* Ag2MgGeS4 (I-4, #82): PET-MAD-S 1.6 (machine-learned potential) elastic stiffness c44 19.62 GPa
* Hf5ZrN6 (P4/mmm, #123): MACE-MPA-0 (machine-learned potential) elastic stiffness c44 104.7 GPa, polycrystalline Poisson's ratio ν (Hill average) 0.301, speed of sound (longitudinal, polycrystalline) 5.955 km/s, aggregate shear-wave velocity VS 3.179 km/s, Debye characteristic temperature from elastic data 465.0 K
* Zr2TiSiO8 (I-4, #82): rigid-ion Morse (force field) elastic stiffness c44 79.20 GPa, polycrystalline Poisson's ratio ν (Hill average) 0.315, speed of sound (longitudinal, polycrystalline) 8.700 km/s, aggregate shear-wave velocity VS 4.521 km/s, Debye characteristic temperature from elastic data 688.5 K
* TlPbI3 (Pm-3m, #221): revPBE elastic stiffness c44 2.29 GPa, polycrystalline Poisson's ratio ν (Hill average) 0.329
* SrPbHf2O6 (P4/mmm): SevenNet-0 (machine-learned potential) elastic stiffness c44 71.32 GPa, polycrystalline Poisson's ratio ν (Hill average) 0.278, speed of sound (longitudinal, polycrystalline) 5.709 km/s, aggregate shear-wave velocity VS 3.168 km/s, Debye characteristic temperature from elastic data 433.2 K
* Na2TiMoO6 (P4/mmm, #123): DFT (PBE) elastic stiffness c44 68.94 GPa
* GaN: GFN1-xTB (tight binding) elastic stiffness c44 42.49 GPa, polycrystalline Poisson's ratio ν (Hill average) 0.270, hardness (Vickers, empirical estimate) 7.989 GPa, speed of sound (longitudinal, polycrystalline) 5.597 km/s, aggregate shear-wave velocity VS 3.140 km/s, Debye characteristic temperature from elastic data 443.0 K [experiment: C44 = 105 GPa (298 K), Poisson's ratio = 0.23 (biaxial strain, survey of literature data, x-ray lattice strain), nanoindentation hardness = 15.5 GPa (wurtzite, 300 K), longitudinal speed of sound = 7.799 km/s (single crystal, average of measured single-crystal elastic constants), transverse speed of sound = 4.44 km/s (from the single-crystal elastic constants), Debye temperature = 600 K (298 K)]
* ZnSiO3 (R32, #155): MACE-MPA-0 (machine-learned potential) elastic stiffness c44 78.95 GPa, polycrystalline Poisson's ratio ν (Hill average) 0.331, speed of sound (longitudinal, polycrystalline) 7.762 km/s, aggregate shear-wave velocity VS 3.898 km/s, Debye characteristic temperature from elastic data 621.6 K
* SnCSi14 (P-42m, #111): PET-OMat-S (machine-learned potential) elastic stiffness c44 69.55 GPa
* Ge3S2Te (P-3m1, #164): DFT (LDA) elastic stiffness c44 74.86 GPa, polycrystalline Poisson's ratio ν (Hill average) 0.193, speed of sound (longitudinal, polycrystalline) 5.037 km/s, aggregate shear-wave velocity VS 3.106 km/s, Debye characteristic temperature from elastic data 371.6 K
* fcc Ti: DFT (PBEsol) elastic stiffness c44 59.83 GPa, orientationally averaged unscreened plasma frequency 6.038 eV, bulk resistivity × MFP, directional mean 5.258 10⁻¹⁶ Ω m², polycrystalline Poisson's ratio ν (Hill average) 0.352, speed of sound (longitudinal, polycrystalline) 5.893 km/s, aggregate shear-wave velocity VS 2.819 km/s [experiment: Ti (P63/mmc): plasma energy = 2.52 eV (Drude fit by eye to infrared optical constants); Ti (hcp, P63/mmc): Poisson's ratio = 0.34; Ti (phase not stated): longitudinal speed of sound = 6070 m/s (polycrystal, 293 K, isotropic, unbounded solid), transverse speed of sound = 3125 m/s (polycrystal, 293 K, isotropic, unbounded solid)]
* BaHgO2 (R-3m, #166): SevenNet-l3i5 (machine-learned potential) elastic stiffness c44 2.82 GPa
* beta-LiAl: DFT (r2SCAN) elastic stiffness c44 60.71 GPa, polycrystalline Poisson's ratio ν (Hill average) 0.179, speed of sound (longitudinal, polycrystalline) 7.660 km/s, aggregate shear-wave velocity VS 4.791 km/s, Debye characteristic temperature from elastic data 622.9 K
* SrHfSb2Te2 (P4mm, #99): DFT (PBE) elastic stiffness c44 20.77 GPa, polycrystalline Poisson's ratio ν (Hill average) 0.281, speed of sound (longitudinal, polycrystalline) 3.472 km/s, aggregate shear-wave velocity VS 1.916 km/s, Debye characteristic temperature from elastic data 207.1 K
* corundum-type In2O3 (R-3c, #167): PET-MAD-S 1.6 (machine-learned potential) elastic stiffness c44 68.01 GPa
* rock-salt TaC (Fm-3m): DFT (PBEsol) elastic stiffness c44 183.0 GPa, polycrystalline Poisson's ratio ν (Hill average) 0.228, speed of sound (longitudinal, polycrystalline) 6.685 km/s, aggregate shear-wave velocity VS 3.970 km/s, Debye characteristic temperature from elastic data 589.7 K [experiment: C44 = 190 GPa (B1, single crystal, neutron data), Poisson's ratio = 0.24 (face centered cubic), Debye temperature = 573 K (from elastic constants, per gram-atom of alloy)]
* LiNa2SbI6 (P4/m): SevenNet-l3i5+D3(BJ) (machine-learned potential) elastic stiffness c44 4.54 GPa, polycrystalline Poisson's ratio ν (Hill average) 0.349, speed of sound (longitudinal, polycrystalline) 2.533 km/s, aggregate shear-wave velocity VS 1.220 km/s, Debye characteristic temperature from elastic data 122.9 K
* CuBiO3 (R-3c): SevenNet-l3i5 (machine-learned potential) elastic stiffness c44 43.84 GPa, polycrystalline Poisson's ratio ν (Hill average) 0.331, speed of sound (longitudinal, polycrystalline) 4.255 km/s, aggregate shear-wave velocity VS 2.137 km/s, Debye characteristic temperature from elastic data 296.6 K
* Sc6InB2Sb (P4/mmm, #123): PET-OMAD-S (machine-learned potential) elastic stiffness c44 57.92 GPa
* Mg2GeSiO6 (R3, #146): MACE-MPA-0 (machine-learned potential) elastic stiffness c44 85.22 GPa, polycrystalline Poisson's ratio ν (Hill average) 0.250, speed of sound (longitudinal, polycrystalline) 8.613 km/s, aggregate shear-wave velocity VS 4.976 km/s, Debye characteristic temperature from elastic data 775.1 K
* rocksalt LaSe (Fm-3m, #225): DFT (r2SCAN) elastic stiffness c44 18.01 GPa, polycrystalline Poisson's ratio ν (Hill average) 0.301, speed of sound (longitudinal, polycrystalline) 4.342 km/s, aggregate shear-wave velocity VS 2.317 km/s, Debye characteristic temperature from elastic data 252.5 K [experiment: Debye temperature = 231 K (calorimetric, low-temperature specific heat)]
* Cs2GeSnCl6 (P4/mmm, #123): PET-OMAD-S (machine-learned potential) elastic stiffness c44 7.67 GPa
* MgCuSe2 (P3m1, #156): PET-MAD-S 1.6 (machine-learned potential) elastic stiffness c44 12.08 GPa, polycrystalline Poisson's ratio ν (Hill average) 0.374, speed of sound (longitudinal, polycrystalline) 4.080 km/s, aggregate shear-wave velocity VS 1.829 km/s, Debye characteristic temperature from elastic data 215.0 K
* Ir2GaSn (P-6m2, #187): PET-OMAD-S (machine-learned potential) elastic stiffness c44 105.0 GPa, polycrystalline Poisson's ratio ν (Hill average) 0.391
* RbBiO2 (R-3m, #166): MACE-MPA-0 (machine-learned potential) elastic stiffness c44 29.23 GPa, polycrystalline Poisson's ratio ν (Hill average) 0.274, speed of sound (longitudinal, polycrystalline) 3.967 km/s, aggregate shear-wave velocity VS 2.215 km/s, Debye characteristic temperature from elastic data 273.6 K
* Hg3S2Te (I-4m2, #119): Stillinger-Weber (force field) elastic stiffness c44 24.01 GPa, polycrystalline Poisson's ratio ν (Hill average) 0.356, speed of sound (longitudinal, polycrystalline) 3.171 km/s, aggregate shear-wave velocity VS 1.500 km/s, Debye characteristic temperature from elastic data 166.2 K
* alpha-Al2O3 (R-3c, #167): PET-MAD-S 1.6 (machine-learned potential) elastic stiffness c44 141.2 GPa [experiment: C44 = 147 GPa (sapphire, single crystal)]
* fcc Ir (Fm-3m): DFT (PBEsol) elastic stiffness c44 282.4 GPa, polycrystalline Poisson's ratio ν (Hill average) 0.243, speed of sound (longitudinal, polycrystalline) 5.614 km/s, aggregate shear-wave velocity VS 3.271 km/s, Debye characteristic temperature from elastic data 447.3 K [experiment: C44 = 270 GPa (0 K), Poisson's ratio = 0.26 (fcc, 298 K, annealed), longitudinal speed of sound = 5.416 km/s (cubic, 0 K), transverse speed of sound = 3050 m/s (fcc), Debye temperature = 420 K (cubic)]
* ZrV5CN5 (P3m1, #156): PET-MAD-S 1.6 (machine-learned potential) elastic stiffness c44 148.6 GPa, polycrystalline Poisson's ratio ν (Hill average) 0.231, speed of sound (longitudinal, polycrystalline) 8.897 km/s, aggregate shear-wave velocity VS 5.261 km/s, Debye characteristic temperature from elastic data 829.8 K
* MgGeN2 (R3m, #160): PET-MAD-S 1.6 (machine-learned potential) elastic stiffness c44 65.63 GPa, polycrystalline Poisson's ratio ν (Hill average) 0.250, speed of sound (longitudinal, polycrystalline) 7.527 km/s, aggregate shear-wave velocity VS 4.347 km/s, Debye characteristic temperature from elastic data 628.7 K
* Li3Pd (I4/mmm, #139), lattice parameters set to Li3In values: DFT (PBE) elastic stiffness c44 11.95 GPa
* alpha-Mg3Sb2, lattice parameters set to Mg3Bi2 values: BLYP+D3(BJ) elastic stiffness c44 11.53 GPa, polycrystalline Poisson's ratio ν (Hill average) 0.317, speed of sound (longitudinal, polycrystalline) 3.688 km/s, aggregate shear-wave velocity VS 1.911 km/s, Debye characteristic temperature from elastic data 212.7 K [experiment: unstrained Mg3Sb2 (P-3m1): longitudinal speed of sound = 3.79 km/s, transverse speed of sound = 1.98 km/s, Debye temperature = 241 K (single crystal, calorimetric, T^3 term of low-temperature heat capacity)]